Computed values

Q: What does GFN1-xTB (tight binding) give for ordered In0.5Ga0.5N [#115] (-1% biaxial strain parallel to (110))?
A: The V/N is 14.7 Å³/atom.

Task: estimate the r2SCAN result for delta-WN [P-6m2].
Answer: V/N 10.2 Å³/atom
As measured, it has a volume of 10.23 Å³/atom (diffraction).

Q: What does PBE give for VTiSi4 [F222]?
A: The V/N is 13.5 Å³/atom.

Task: estimate the PBEsol result for MgAgSb [F-43m].
Answer: V/N 22.6 Å³/atom
Experiment gives MgAgSb (I-4c2) a volume of 22.27 Å³/atom (diffraction).

Task: estimate the r2SCAN result for rock-salt SnSe [#225].
Answer: V/N 27.2 Å³/atom
Measurements on it find a volume of 27.27 Å³/atom (diffraction).

Q: What does PET-OMAD-S+D3(BJ) (machine-learned potential) give for GaAs (+1.5% uniaxial deformation along [001])?
A: The V/N is 22.1 Å³/atom.
As measured, unstrained GaAs (F-43m) has a volume of 22.59 Å³/atom (diffraction).

Task: estimate the PBEsol result for NiAgCu2 [#123].
Answer: V/N 12.4 Å³/atom

Q: What does PBEsol give for NaCl-type ScSe (-0.75% uniaxial deformation along [110])?
A: The V/N is 19.6 Å³/atom.
When unstrained ScSe (Fm-3m) is measured, the volume is 20.09 Å³/atom (diffraction).

Q: What does LDA give for Sr3Ga3Si2GeH3 [#146]?
A: The V/N is 17.6 Å³/atom.

Task: estimate the PBE result for PtCu3 [#221] (under 3 GPa).
Answer: V/N 12.7 Å³/atom

Task: estimate the LDA result for Mo3Cu [#221].
Answer: V/N 14.0 Å³/atom

Task: estimate the r2SCAN result for ordered In0.5Al0.5N [#156] (-1.6% biaxial strain parallel to (0001)).
Answer: V/N 12.6 Å³/atom